First-principles data

| crystal | symmetry | case | expt. | method | remark | vacuum work function [eV] |
|---|---|---|---|---|---|---|
| Na6ZnSn2 | C2/m, no. 12 | (010) surface plane, 5.4 Å film | - | DFT-LDA | - | 2.50 |
| orthorhombic PtSi | Pnma | (010) surface, 7.2 Å film | PtSi (Pnma): work function = 5.4 eV (300 K) | GGA-PBEsol | - | 4.95 |
| NbAl | P-6m2 | (11-20) surface, 7.3 Å film | - | GGA-PBEsol | - | 3.87 |
| NbSSe | - | sheet, under +1% of biaxial strain in its plane | - | r²SCAN | doubtful | 5.81 |
| NiAgAl2 | R3m, no. 160 | (11-20) surface plane, 4.3 Å film | - | GGA-PBE | - | 4.27 |
| TiPdSi2 | Pmn21 | (100) surface, 3.9 Å film | - | GGA-PBE | - | 4.56 |
| hcp gadolinium | P63/mmc, no. 194 | (0001) surface plane, 8.7 Å film | work function = 3.3 eV ((0001) face) | GGA-PBE | - | 3.43 |
| NiAs-type iron telluride | - | (10-10) surface plane, 14.3 Å film | FeTe (P4/nmm): work function = 4.43 eV (film, 10 layers, (001) face, UPS) | DFT-LDA | - | 4.83 |
| PdTeSe | P3m1 | (11-20) surface, 7.8 Å film | - | GGA-PBE | - | 4.67 |
| WMo | Cmmm, no. 65 | (100) surface plane, 4.7 Å film | - | GGA-PBEsol | - | 4.23 |
| TiVS2 | - | film with its surfaces parallel to the (010) planes, about 12 Å thick (on the ordered crystal's own axes), with Cr for the outermost Ti | - | GGA-PBEsol | doubtful | 3.60 |
| MgCuAl2 | Cmcm | (001) surface, 10.6 Å film | - | r²SCAN | - | 4.24 |
| Zr3Ga2 | P4/mbm, no. 127 | (100) surface plane, 3.6 Å film | - | GGA-PBE | - | 3.40 |
| rutile vanadium dioxide | P42/mnm, no. 136 | (001) surface plane, 5.6 Å film | VO2 (P21/c): work function = 4.81 eV | GGA-PBEsol | - | 4.81 |
| HfTiN | Pmn21, no. 31 | (100) surface plane, 6.3 Å film | - | PBE+rVV10L | - | 3.33 |
| GeBi2S2Te2 | R-3m, no. 166 | (10-11) surface plane, 3.5 Å film | - | GGA-PBE | - | 4.34 |
| WV2MoO10 | P-4, no. 81 | two-dimensional structure, 2 layers | - | vdW-DF-C09 | - | 5.60 |
| Ti2SiGe | - | film with its surfaces parallel to the (010) planes, about 7 Å thick (on the ordered crystal's own axes) | - | DFT-LDA | - | 4.24 |
| germanium | P63/mmc, no. 194 | (0001) surface plane, 12.4 Å film | Ge (Fd-3m): work function = 4.4 eV (300 K) | WC | - | 4.02 |
| platinum | - | film with its surfaces parallel to the (111) planes, about 12 Å thick, with Cu for the outermost Pt | - | GGA-PBE | - | 4.64 |
| C40 TaSi2 | P6222 | (0001) surface, 8.8 Å film | TaSi2 (P6222): work function = 4.71 eV (298 K) | GGA-PBE | - | 4.20 |
| TiTaSi4 | P2/c, no. 13 | (001) surface plane, 6.2 Å film | - | GGA-PBEsol | - | 4.29 |
| YZrCl2 | - | two-dimensional structure | - | r²SCAN | doubtful | 4.98 |
| Zr2SiGe | Pmn21, no. 31 | (100) surface plane, 7.6 Å film | - | DFT-LDA | - | 3.81 |